First-principles data

PET-OMat-S (machine-learned potential) gives SnGe4 in Imma (+2.4% biaxial strain in the (100) plane) an average volume per atom of 27 A^3/atom.
DFT-PBEsol predicts that RbNaSe in #129 has a θ<sub>D</sub> from elastic constants of 192.5 K.
DFT-r2SCAN gives Mg3MnO4 in Pm-3m an average volume per atom of 10 A^3/atom.
MACE-MPA-0 (machine-learned potential) gives ScGaN2 in R-3m (+0.8% uniaxial strain along [11-20]) an average volume per atom of 11 A^3/atom.
DFT-r2SCAN predicts that Mg<sub>2</sub>ZnCdTe<sub>4</sub> in #6 has a formation energy per atom of -0.8 eV per atom.
DD-r2SCANH gives NbOCl<sub>2</sub>Br in #12 (4 GPa) a calculated direct gap E<sub>g</sub>,dir of 3.611 eV.
PET-OMat-S (machine-learned potential) predicts that Zn<sub>2</sub>PdPt<sub>3</sub>Si<sub>4</sub> in #5 has a polycrystalline transverse sound velocity of 2.354 km s⁻¹ and a θ<sub>D</sub> from elastic constants of 309.4 K.
DFT-HSE06 predicts that chalcopyrite CuAlS<sub>2</sub> (under biaxial strain of -3% in the (110) plane) has a lowest optical-branch frequency at the BZ center (negative for an imaginary mode) of 73.11 1/cm.
DFT (LDA) predicts that LiLuNiSn in #216 (remark: doubtful) has a total (electronic + ionic) dielectric constant of 28.
PET-OMat-S (machine-learned potential) predicts that FeSbAs in #31 has a lowest optical-branch frequency at the BZ center (negative for an imaginary mode) of 90.14 1/cm.
r2SCAN+rVV10 gives Ge<sub>3</sub>Se in #63 a DOS near E<sub>F</sub> (about ±0.2 eV) of 0.406 states/eV per atom.
Measurements on Ni3Fe (Pm-3m) find a volume of 11.14 Å³/atom (diffraction). DFT (LDA) predicts that L12 Ni3Fe in Pm-3m has an average volume per atom of 10 A^3/atom.
WC gives FePdNi<sub>2</sub>B<sub>2</sub> in #42 (remark: not the ground state) a DOS near E<sub>F</sub> (about ±0.4 eV) of 0.772 states/eV per atom, a degree of spin polarisation around E<sub>F</sub> of -30.31 % and a largest local spin magnetic moment μ<sub>spin</sub> of 2.070 μ_B.
r2SCAN+SOC gives Au<sub>5</sub>Ag in #189 an average volume per atom of 17 A^3/atom.
DFT-PBEsol gives Hf<sub>2</sub>Si<sub>2</sub>TeSe in #99 (remark: without LO-TO splitting) a highest phonon wavenumber at q = 0 (without LO–TO splitting) of 328 1/cm.
DFT-PBEsol gives Cd3GeN in Pm-3m a B<sub>0</sub> of 83 GPa.
PET-OMAD-S (machine-learned potential) gives LaAuGa<sub>6</sub> in #123 (10 GPa) a lowest optical-branch frequency at the BZ center (negative for an imaginary mode) of 25.13 1/cm.
DFT-PBEsol predicts that Pd<sub>8</sub>CuAu in #65 has a DOS near E<sub>F</sub> (about ±0.4 eV) of 1.406 states/eV per atom, a G<sub>VRH</sub> of 50.50 GPa, a modulus of elasticity (Hill average) of 139.6 GPa, a maximum phonon frequency at Γ (simulation cell) of 222.9 1/cm, an enthalpy of mixing ΔH<sub>mix</sub> from the I4/mmm end members Pd<sub>4</sub>Cu and Pd<sub>4</sub>Au of -1.330 meV atom⁻¹ and a Poisson's ratio (Voigt–Reuss–Hill average) of 0.382.
When SiO2 (I-42d) is measured, a = 5.07, c = 7.17 Å (β-cristobalite). When SiO2 (amorphous, fused quartz fiber) is measured, the density is 2.2 g/cm³. DFT-HSE06 gives beta-cristobalite SiO<sub>2</sub> in #122 a lattice constant a of 5.026 angstrom, a length of lattice vector c of 7.329 angstrom, a crystal density of 2.155 g/cm^3, a mean NN distance of 1.609 angstrom, a minimum first-shell distance around O of 1.609 angstrom and a maximum distance from O to its first-shell neighbors of 1.609 angstrom.
DFT-PBEsol gives SnGeSSe in #160 (under biaxial strain of +4.5% in the (0001) plane) a ΔE vs. the undeformed cell of 24.33 meV atom⁻¹ and a mean in-plane stress σ<sub>∥</sub> (positive = tensile) of 3.768 GPa.
DFT-r2SCAN predicts that InGa<sub>3</sub>Al<sub>2</sub>P<sub>6</sub> in #156 (remark: without LO-TO splitting) has a highest phonon wavenumber at q = 0 (without LO–TO splitting) of 462 1/cm.
DFT-r2SCAN predicts that SrCdF<sub>4</sub> in #88 has a calculated band gap of 5.0 eV.
DFT-r2SCAN predicts that VWIrPt in #47 has an intrinsic resistivity at 300 K of 11 μΩ-cm.
r2SCAN+D3(BJ)+SOC predicts that GaAl3N2Bi2 in Cmm2 has an average volume per atom of 20 A^3/atom.